{"formula": "BaSbO3", "sg": "R-3", "case": "-2.25% biaxial strain in the (11-20) plane", "xc": "MS2", "theoretical band gap E_g [eV]": 0.93, "observed": "unstrained BaSbO3 (breathing-distorted cubic perovskite, Fm-3m): smallest direct gap = 2.54 eV (powder, 300 K, diffuse reflectance spectroscopy)"}